Computed values

We ran LDA on the (0 1 0) surface plane of monoclinic Ti2N2O in Cc (10.2 Å slab) and found that its calculated energy gap is 1.56 eV. We ran PBE on ZrTi3O8 in C222 and found that its calculated energy gap is 2.26 eV. When a nanosheet of ordered GeS0.5Se0.5 is calculated with HSE06 (remark: doubtful: the k-points may have missed a band edge, or a crossing of bands), the calculated energy gap is 1.57 eV. When monoclinic ordered Zn3Al1.5Ga0.5O6 in Pm is calculated with HSE06, the calculated energy gap is 3.17 eV. We ran PBE0 on orthorhombic Cd2HgSTe2 in Imm2 and found that its calculated energy gap is 1.52 eV. We ran PBEsol on the (110) surface of YPtSb in F-43m (11.5 Å film) and found that its calculated energy gap is 0.00 eV. In the lab, bulk YPtSb (F-43m) shows a band gap of 0.16 eV (high-temperature resistivity). When a nanosheet of monoclinic ordered Sn0.75Ge0.25Se2 in P2/m (2-layer-thick film) is calculated with revPBE+D3(BJ), the calculated energy gap is 0.52 eV. When a nanosheet of CdCl2-type CoCl2 (4-layer-thick film) is calculated with PBE, the calculated energy gap is 0.30 eV. Experimentally, CoCl2 (R-3m) has a band gap of 3.9 eV (film, 1 layer, scanning tunnelling spectroscopy at low temperature). When the (1 1 0) surface plane of chalcopyrite MgSiN2 in I-42d (8.2 Å slab) is calculated with HSE06@PBE, the calculated energy gap is 3.76 eV. Experiment gives bulk MgSiN2 (wurtzite-type superstructure, orthorhombic, Pna21) a band gap of 5.6 eV (powder, X-ray absorption and emission spectroscopy). When cubic Rb2SnI6 in Fm-3m is calculated with TPSS, the calculated energy gap is 0.00 eV. When 4H-ZnSe is calculated with PBEsol, the calculated energy gap is 1.25 eV. In experiments on ZnSe (zincblende, F-43m), the band gap is 2.82 eV (direct). When the (1 1 0) surface plane of orthorhombic ordered W0.5Mo0.5 in Cmme (7.7 Å slab) is calculated with PBE+rVV10L, the calculated energy gap is 0.00 eV. We ran PBE on the (10-11) surface of hcp Rh in P63/mmc (10.4 Å film) and found that its calculated energy gap is 0.00 eV. Experiment gives bulk Rh (Fm-3m) a band gap of 0 eV (a metal, no gap). We ran PBEsol on SrTiO3 in R3m and found that its calculated energy gap is 1.92 eV. In experiments on SrTiO3 (Pm-3m), the band gap is 3.2 eV (298 K). When WMoSe2S2 in P3m1 is calculated with PBE0@PBE, the calculated energy gap is 1.81 eV. Experiment gives WMoSe2S2 (alloy, P63/mmc) an optical gap of 1.74 eV (nanostructure, UV-Vis absorbance). When the (0 1 0) surface plane of monoclinic Ge2Sb2Te5 in Cm (6.0 Å slab) is calculated with AM05, the calculated energy gap is 0.70 eV. Experiment gives bulk Ge2Sb2Te5 (amorphous) an optical gap of 0.7 eV (Tauc gap, r = 2, approximate, Tauc plot). When the (11-20) surface plane of rhombohedral GeTe (10.4 Å slab) is calculated with PBEsol, the calculated energy gap is 0.45 eV. Measurements on bulk GeTe (distorted rock salt, R3m) find a band gap of 0.6 eV. We ran PBE on Sc2InAl2N5 in Imm2 and found that its calculated energy gap is 1.41 eV. When the (11-20) surface plane of rhombohedral RhCo in R-3m (5.3 Å slab) is calculated with AM05, the calculated energy gap is 0.00 eV. When zinc-blende BP in F-43m is calculated with PBE, the calculated energy gap is 1.24 eV. As measured, BP (F-43m) has a band gap of 2.0 eV (adamantine, 300 K). We ran PBE on rock-salt SrS in Fm-3m and found that its calculated energy gap is 2.55 eV. In the lab, SrS (Fm-3m) shows a band gap of 4.32 eV (an indirect gap, at an unstated temperature). When a nanosheet of rhombohedral Sb2SeTe2 in R3m (2-layer-thick film) is calculated with HSE06, the calculated energy gap is 0.62 eV. Experimentally, bulk Sb2SeTe2 (alloy, R-3m) has a band gap of 0.24 eV (300 K, infrared transmission). When the (0 1 0) surface plane of orthorhombic HfSnO4 in Cmmm (13.8 Å slab) is calculated with HSE06, the calculated energy gap is 3.35 eV. When the (111) surface of Na2Te in Fm-3m (4.1 Å film) is calculated with PBE0@PBE, the calculated energy gap is 3.73 eV.